HSE gives RbTlBa₂Cl₆ (#146) a formation energy of -2.3 eV/atom. PET-OMAD-S (machine-learned potential) gives Hf₂Nb₂CN₃ (#99) (remark: without LO-TO splitting) a highest phonon wavenumber at q = 0 (without LO–TO splitting) of 678 cm⁻¹. HSE06+D3(BJ) gives NbO₂ (#194) a density of states within about 0.4 eV of the Fermi energy of 0.551 states/eV per atom. BEEF-vdW predicts that MnBeGeSiAs₄ (#82) has a magnetization M of 0.6 μB/atom. HSE predicts that ZrMoZn₄ (#216) (+0.5% biaxial strain in the (111) plane) has a cell volume per atom of 15 Å^3/atom. HSE06+D3 predicts that H₆O₂ICl (#160) (-1% biaxial strain in the (0001) plane) has a calculated bandgap of 5.6 eV. mTASK predicts that KAgGeCl₆ (#216) (remark: doubtful) has a hole conductivity effective mass (directional harmonic mean) of 1.685 m0. LDA predicts that Cu₂ZnGeSe₄ (#82) (on the lattice of Cu2ZnSnSe4) has a calculated bandgap of 0.0 eV. Experiment gives unstrained Cu2ZnGeSe4 (I-4) a band gap of 1.38 eV (powder, diffuse reflectance). HSEsol predicts that Zr₂FePd (#123) has a calculated bandgap of 0.0 eV. GGA-PBEsol gives HfV₃Ru₄ (#123) a bulk elastic modulus of 243 GPa. GGA-PBEsol predicts that Na₂Al₂STeSe₂ (#5) has a cell volume per atom of 26 Å^3/atom. LAK predicts that B2 NiAl (Pm-3m) (+4.5% shear strain between [110] and [001]) has a density of states within about 0.2 eV of the Fermi energy of 0.433 states/eV per atom, an average electron speed at the Fermi level of 6.749 10⁵ m/s, an E(ε) − E(0) of 10.48 meV atom⁻¹ and a shear stress σs of 6.095 GPa.